Simulation summary

crystal & symmetry & case & theory & remark & result & lab value \\
\hline
Y$_{3}$ScSi$_{6}$N$_{8}$O$_{6}$ & Cm & uniaxially strained by +1% along [100] & PBEsol & - & longest distance from Y to its first shell of neighbours 2.909 Å; mean transverse strain -0.224 % & - \\
γ-tin nitride & - & - & PBE0@PBE & - & calculated band gap 1.86 eV & band gap 1.55 eV (γ, spinel) \\
lithium nickel iron oxide (Li$_{2}$NiFeO$_{4}$) & I$\bar{4}$m2 & - & PBE & - & calculated band gap 0.00 eV & - \\
SnSi$_{2}$CGe$_{2}$ & Imm2 & under biaxial strain of +2.4% in the (010) plane, other dimensions fixed & PET-OMAD-S (machine-learned potential) & - & energy relative to the unstrained cell 13.73 meV/atom; mean in-plane stress, positive in tension 4.626 GPa & - \\
Ti$_{2}$CO$_{2}$ & I$\bar{4}$m2 & pressurized to 8 GPa & PBE & - & volume 11.8 Å³/atom & - \\
YSi2TaO8 & I-4m2 & - & SevenNet-l3i5 (machine-learned potential) & - & elastic constant C44 83.25 GPa; Poisson's ratio (Hill average) 0.310; longitudinal speed of sound in a polycrystal 7.664 km/s; transverse speed of sound in a polycrystal 4.018 km/s; elastic Debye temperature 595.9 K & - \\
MnSiN$_{2}$ (manganese silicon nitride) & Pna2$_{1}$ & under biaxial strain of +1% in the (010) plane, other dimensions fixed & PBEsol & - & electron effective mass 3.42 m_e & - \\
SrSbNO$_{2}$ & I4/mcm & - & r2SCAN & doubtful & density of states within about 0.4 eV of the Fermi level 0.082 states/eV per atom & - \\
tantalum tungsten molybdenum nitride (Ta$_{2}$W$_{3}$MoN$_{6}$) & P3m1 & (11$\bar{2}$0) biaxial strain, ε = +3% & PBE & - & volume 12.6 Å³/atom & - \\
hafnium tantalum titanium silicide (HfTaTi$_{2}$Si$_{4}$) & Pmmm & - & optB88-vdW & - & density of states within about 0.2 eV of the Fermi level 0.559 states/eV per atom & - \\
aluminum tin oxide (Al$_{2}$SnO$_{5}$) & Cmcm & - & PBEsol & doubtful & hole mass (harmonic mean over directions) 1.577 m_e & - \\
AgGaOS & P3m1 & - & MACE-MPA-0 (machine-learned potential) & - & lowest optical phonon at the zone centre (negative if imaginary) -25.13 cm⁻¹ & - \\
Sn8C5Ge3 & Pm & at 10 GPa & r2SCAN & - & lattice constant a 8.358 Å; lattice constant b 3.135 Å; lattice constant c 10.96 Å; density 7.301 g/cm³; mean distance to the nearest neighbour 2.083 Å; mean distance from the Sn site to its first shell of neighbours 2.149 Å & - \\
ZrSSe & - & 2D sheet, biaxial strain ε$_{∥}$ = +3% & optB88-vdW & doubtful & ionization potential 6.27 eV & - \\
rhombohedral LaOF & R-3m & - & PET-OMAD-S+D3(BJ) (machine-learned potential) & - & elastic constant C44 73.31 GPa; Poisson's ratio (Hill average) 0.212; longitudinal speed of sound in a polycrystal 6.222 km/s; transverse speed of sound in a polycrystal 3.760 km/s; elastic Debye temperature 490.8 K & - \\
CsRbAgInCl$_{6}$ & F$\bar{4}$3m & - & PBE & doubtful & hole mass (harmonic mean over directions) 0.625 m_e & - \\
gallium indium nitride (GaIn$_{3}$N$_{4}$) & P$\bar{4}$3m & - & r2SCAN & doubtful: the gap is so narrow that the bands may be inverted & hole mass (harmonic mean over directions) 0.096 m_e & - \\
Pd$_{2}$Zn intermetallic & Cmcm & pressurized to 8 GPa & PBE & - & density of states within about 0.2 eV of the Fermi level 0.403 states/eV per atom & - \\
Nb$_{2}$CN & P$\bar{3}$m1 & P$\bar{3}$m1 ordering, 25% unlike pairs & PBEsol & - & lattice constant a 3.013 Å; lattice constant c 16.29 Å; density 8.242 g/cm³; mean distance to the nearest neighbour 2.199 Å & - \\
rock-salt zirconium nitride & Fm$\bar{3}$m & pressurized to 8 GPa & optB88-vdW & - & density of states within about 0.2 eV of the Fermi level 0.333 states/eV per atom; mean Fermi velocity 10.17 10⁵ m/s; Drude plasma energy (mean over directions) 8.854 eV; resistivity times mean free path, ρλ (mean over directions) 6.588 10⁻¹⁶ Ω m² & ZrN (Fm-3m): plasma energy 8.07 eV (film, 295 K, Drude-Lorentz fit to published optical spectra) \\
PbZrO$_{3}$ (lead zirconate) & P4mm & - & HSE06 & - & calculated band gap 3.18 eV & - \\
magnesium zinc fluoride (Mg$_{3}$ZnF$_{8}$) & C2/m & - & HSE06 & - & calculated smallest direct gap 8.284 eV & - \\
platinum nickel silicide (PtNi$_{3}$Si$_{8}$) & R$\bar{3}$m & - & MACE-MPA-0 (machine-learned potential) & - & formation energy -0.35 eV/atom & - \\
HfNbVIrO$_{8}$ & Pmmm & - & PBEsol & - & formation energy -2.31 eV/atom & - \\
InTe (indium monotelluride) & P6$_{3}$/mmc & (0001) biaxial strain, ε = -1.2% & PET-MAD-S 1.6+D3(BJ) (machine-learned potential) & - & energy relative to the unstrained cell 2.240 meV/atom; mean in-plane stress, positive in tension -0.863 GPa & - \\
barium europium copper silicide (BaEuCuSi$_{3}$) & Fddd & - & PBE+U & - & formation energy -0.45 eV/atom & - \\
lithium bismuth oxide (LiBiO$_{2}$) & R$\bar{3}$m & - & LDA & - & formation energy -1.58 eV/atom & - \\
open-framework silicon (Si24) & Cmcm & - & MACE-MPA-0 (machine-learned potential) & - & volume 21.7 Å³/atom & Si (Fd-3m): volume 20.02 Å³/atom (300 K, diffraction) \\
CdHg3Zn2Te6 & P3m1 & - & Stillinger-Weber (force field) & - & shear modulus (Hill average) 17.02 GPa; Young's modulus (Hill average) 45.51 GPa; elastic constant C11 74.85 GPa; elastic constant C12 36.71 GPa; elastic constant C13 31.57 GPa; elastic constant C33 69.28 GPa & - \\
ThSb (thorium monoantimonide) & Pm$\bar{3}$m & - & PBEsol & - & density of states within about 0.2 eV of the Fermi level 0.986 states/eV per atom; mean Fermi velocity 4.073 10⁵ m/s & - \\
PbVO3 & P4mm & no spin & WC & - & density of states within about 0.4 eV of the Fermi level 0.357 states/eV per atom & - \\
Fe3Ni2 & P4/mmm & +1.5% biaxial strain in the (100) plane & PBE & - & lattice constant c 18.52 Å; density 8.107 g/cm³; mean distance to the nearest neighbour 2.483 Å; shortest distance from Ni to its first shell of neighbours 2.483 Å; longest distance from Ni to its first shell of neighbours 2.546 Å; strain normal to the (100) plane -0.697 % & - \\